Simulation summary

scheelite-type calcium molybdate, -0.5% (001) biaxial strain by r2SCAN meta-GGA => calculated band gap 3.8 eV [measured: unstrained CaMoO4 (tetragonal scheelite, I41/a): band gap = 4.5 eV (single crystal, optical absorption)]
cadmium(II) chloride (P42/mnm) by HSE06@PBE => calculated band gap 3.8 eV [measured: CdCl2 (phase not stated): band gap = 6.7 eV (35 K, approximate, onset of interband transition above exciton peak, reflectance)]
CoRu (R-3m) by WC (remark: not the ground state; doubtful) => spin polarization ratio near the Fermi energy 3.12 %, maximum local spin moment 0.620 μB
Zr4CN3 (R-3m), -2.4% (0001) biaxial strain by DFT (PBEsol) => out-of-plane strain normal to (0001) 1.805 %
GeSi13 (R3m), uniaxial strain ∥ [1-100]: -1% by DFT (PBE) => volume per atom 21 Å3/atom
wurtzite cadmium sulphide, -2.4% (0001) biaxial strain by DFT (PBEsol) (remark: doubtful) => average high-frequency dielectric constant 6.539, mean long-wavelength refractive index 2.557 [measured: unstrained CdS (wurtzite, P63mc): electronic permittivity = 5.4, refractive index = 2.506 (at 589 nm, 293 K)]
Na8Fe5O10 (Cm) by PBE+U => volume per atom 14 Å3/atom
NbWTi2Se8 (P3m1), at 6 GPa by DFT (PBE) => density of states N(E) averaged over approximately EF ± 0.4 eV 0.423 states/eV per atom
CsInCl3 (P63/mmc) by DFT-LDA => density of states N(E) averaged over approximately EF ± 0.2 eV 0.782 states/eV per atom
FeAlO3 (R32), at 2 GPa by DFT (PBEsol) (remark: without LO-TO splitting) => ω_max(Γ) 678 cm^-1
HfZrS2Se2 (C2) by PET-OMat-S (machine-learned potential) => volume per atom 34 Å3/atom
Pb3HgMgTe5 (R3m), [0001] axis strained by +2.4%, remaining dimensions unchanged by DFT (PBE) => elastic strain energy 3.376 meV per atom, uniaxial stress σ (positive in tension) 1.370 GPa
HfPtSe2Te2, 2D form by HSE06 hybrid DFT (remark: doubtful) => electron affinity (EA) 4.4 eV
GaB3P4 (P-43m) by DFT (PBE) => electron effective mass m* 0.25 m0
MgZnO2 (P3m1) by HSE06@PBE => calculated band gap 3.5 eV [measured: Mg0.5Zn0.5O (alloy): band gap = 4.5 eV (film)]
antimony sulfobromide (Pnma), in the unit cell of SbSI by r2SCAN+rVV10 => harmonic average of the effective mass of holes over crystal directions 1.046 m0
β-rhenium tetrachloride by PBE+D3(BJ) => volume per atom 24 Å3/atom
IrNi (Cmmm) by SevenNet-l3i5 (machine-learned potential) (remark: without LO-TO splitting) => ω_max(Γ) 244 cm^-1
CrVF6Cl2 (Fm-3m) by DFT (PBE) => formation enthalpy -1.7 eV per atom
TaNbCN (R3m) by DFT (PBEsol) => density of states N(E) averaged over approximately EF ± 0.2 eV 0.297 states/eV per atom, Fermi velocity averaged over the Fermi surface 7.865 10⁵ m/s, Drude plasma energy ħω_p averaged over directions 7.066 eV, ħω_p,ab 7.989 eV, c-axis unscreened plasma energy 4.705 eV, ⟨ρλ⟩ (orientational average) 8.530 10⁻¹⁶ Ω m²
YSi2TaO8 (I-4m2) by DFT-LDA => softest optical mode frequency at q = 0 (negative if unstable) 106.9 cm^-1, average high-frequency dielectric constant 4.171, mean long-wavelength refractive index 2.042, birefringence (ne − no) 0.077
V3W (Fm-3m) by DFT (PBEsol) => ρ 10.29 g/cm^3, nearest-neighbor distance averaged over all atoms 2.604 angstrom, unit-cell parameter a 6.013 angstrom, mean bond length between the W site and its 8 nearest neighbours 2.604 angstrom
B20 cobalt monosilicide (P213), +2.4% (001) biaxial strain by DFT-LDA => calculated band gap 0.0 eV
HgMgSeTe (R3m) by DFT (PBEsol) (remark: doubtful: the gap is so narrow that the bands may be inverted) => harmonic average of the effective mass of holes over crystal directions 0.079 m0
InGa2As2Sb (P3m1), +1.5% (0001) biaxial strain by DFT (PBE) (remark: doubtful) => density of states N(E) averaged over approximately EF ± 0.2 eV 0.026 states/eV per atom
W4Ti (R-3m) by DFT (PBEsol) => ρ 16.70 g/cm^3, nearest-neighbor distance averaged over all atoms 2.706 angstrom, unit-cell parameter a 4.438 angstrom, unit cell dimension c 13.70 angstrom, mean bond length between the Ti site and its 8 nearest neighbours 2.740 angstrom
TiWGe (P-62m), at 12 GPa by DFT (PBEsol) => density of states N(E) averaged over approximately EF ± 0.2 eV 0.857 states/eV per atom
gadolinium scandate (Pnma), uniaxial strain ∥ [100]: +3% by MS2 => harmonic average of the effective mass of holes over crystal directions 1.014 m0, maximum local spin moment 6.829 μB
HfGeSiN4 (Cm), +1.2% (001) biaxial strain by PET-OMAD-S+D3(BJ) (machine-learned potential) => elastic strain energy 4.293 meV per atom, average in-plane normal stress (+ tensile, − compressive) 5.414 GPa
zinc germanium nitride (Ima2), at 20 GPa by r2SCAN meta-GGA => ρ 6.901 g/cm^3, nearest-neighbor distance averaged over all atoms 1.865 angstrom, distance from zinc to the closest atom in its first coordination shell 1.983 angstrom, longest Zn–neighbour distance in the first coordination sphere 2.068 angstrom, volume change -25.84 %
Ni3Cu3Sn2 (Pmm2) by DFT-LDA => density of states N(E) averaged over approximately EF ± 0.2 eV 0.545 states/eV per atom
SnPtS2Se2, 2D form, uniaxial strain εyy = +0.5%, y in-plane and ⊥ shortest lattice vector by DFT-LDA (remark: doubtful) => electron affinity (EA) 4.8 eV